Within r2SCAN, a (-121)-oriented triclinic Zn15PdO16 surface (space group P1) is found to have a surface energy of 1.1 J/m2.

tetragonal UNiCuSi2 (space group I-4m2) was studied in r2SCAN, where its density equals 9.02 g/cm³, its energy above competing phases equals 20 meV/atom, its cohesive energy equals 5.22 eV/atom and its states at Fermi level equals 0.77 per eV per atom.

tetragonal Sr16V7WO32 (space group P4/mmm) was studied in r²SCAN+U (remark: the magnetic order is undecided), where its largest atomic moment equals 1.42 μB, its magnetisation equals 0.02 T and its lead of parallel spins over the best other order equals -48 meV per magnetic atom.

Within r2SCAN, monoclinic Pt5Ge (space group C2/m) is found to have a bulk modulus of 237 GPa.

tetragonal Sm16OsZn7Sb32 (space group I-42m) was studied in r²SCAN+rVV10 (remark: 4f moments left out; the magnetic order is undecided), where its largest atomic moment equals 0.57 μB, its magnetisation equals 0.00 T, its size of the spin polarisation at Fermi level equals 0.00 % and its lead of parallel spins over the best other order equals -2 meV per magnetic atom.

a (011)-oriented monoclinic Sc6Cu2O surface (space group P21/c) was studied in r2SCAN, where its surface energy equals 1.6 J/m2.

Within r²SCAN+rVV10, orthorhombic CaTaO2N (space group Pmc21) is found to have a formation energy of -2.7 eV/atom.

L12 UIr3 was studied in r2SCAN, where its shear modulus equals 134 GPa and its Young's modulus equals 347 GPa.

Within r2SCAN, a (120)-oriented monoclinic Y15CoO16(O2)8 surface (space group Cm) is found to have a surface energy of 0.9 J/m2.

Within r²SCAN+rVV10, Mg3CdTe4 (space group P-4m2) is found to have a formation energy of -0.9 eV/atom.

The (001) surface of PtSiSb (space group Pbca) was studied in HSE06, as a correction to r²SCAN+rVV10, where its ionisation energy by HSE06 at the most stable face equals 5.13 eV and its electron affinity by HSE06 equals 4.74 eV.

Within r2SCAN, a (010)-oriented orthorhombic NaPb4Se5 surface (space group Immm) is found to have an adsorption energy of whole CO2 in r2SCAN of -0.27 eV.

Within HSE06, hexagonal Dy2O3 (remark: 4f levels left out) is found to have a calculated least direct gap of 5.93 eV. Experimentally, Dy2O3 (Ia-3) has a band gap of 4.8 eV.

tetragonal RhTaO4 (space group I41md) was studied in r²SCAN+rVV10, where its formation energy equals -2.2 eV/atom.

stibnite (Sb2S3) was studied in r²SCAN+rVV10, where its calculated least direct gap equals 1.30 eV. Measurements on it find a smallest direct gap of 1.72 eV (single crystal, direct, optical absorption).

paraelectric SbSI was studied in G₀W₀@r²SCAN (with r²SCAN's spin-orbit coupling added), where its calculated least direct gap by G0W0 with spin-orbit coupling equals 2.39 eV and its calculated excess of the least direct gap over the band gap by G0W0 with spin-orbit coupling equals 0.13 eV.

Within r2SCAN, a (100)-oriented tetragonal Nb7InGa24 surface (space group P4/mmm) is found to have a surface energy of 1.1 J/m2.

monoclinic Ba2ZnSi2O7 (space group C2/c) was studied in r2SCAN, where its formation energy equals -3.0 eV/atom.

Within r²SCAN+rVV10, cubic La3Cu3Bi4 (space group I-43d) is found to have a volume of 25 Å³/atom.

orthorhombic Ru3PdAl4 (space group Pmmm) was studied in r2SCAN, where its magnetic moment equals 0.0 μB/atom.

Within r²SCAN+U+rVV10, pyrochlore Lu2V2O7 is found to have a density of 7.77 g/cm³ and an energy above competing phases of 25 meV/atom.

Within r2SCAN, tetragonal MnSn2O6 (space group P42/mnm) is found to have a shear modulus of 107 GPa and a Young's modulus of 276 GPa.

Within r2SCAN, Al2AsP (space group P-4m2) is found to have a formation energy of -0.7 eV/atom.

rock-salt CdSe (start: HSE06) was studied in GW (G₀W₀@HSE06), where its calculated band gap equals 0.6 eV. As measured, CdSe (phase not stated) has a band gap of 1.74 eV (bulk, direct).

Within r2SCAN, tetragonal LaAuO (space group P4/nmm) is found to have a bulk modulus of 79 GPa.

Within r²SCAN+rVV10, orthorhombic RbAgSe4 (space group P212121) is found to have a volume of 28 Å³/atom. Measurements on RbAgSe4 (P212121) find a volume of 29.03 Å³/atom (diffraction).

Interstitial O in TiW7 (space group Im-3m) was studied in r2SCAN, where its binding energy of one added O atom equals 1.03 eV, its volume that one added O atom takes up equals 8.0 Å³ and its change of the cell's net moment with one O atom added equals 0.00 μB.

a (110)-oriented rock-salt GaTe surface was studied in r2SCAN, where its work function equals 4.7 eV.

tetragonal YGa6 (space group P4/nbm) was studied in r²SCAN+rVV10, where its magnetic moment equals 0.0 μB/atom.

Within r2SCAN, a (10-10)-oriented hexagonal PrPdSn surface (space group P-62m) is found to have a work function of 2.9 eV.

Within RPBE, the (0001) surface of Pt3In2 (space group P63/mmc) is found to have an adsorption energy of H by RPBE of -0.39 eV.

Within r²SCAN+rVV10, monoclinic ZnSb2F8 (space group C2/m) is found to have a magnetic moment of 0.0 μB/atom.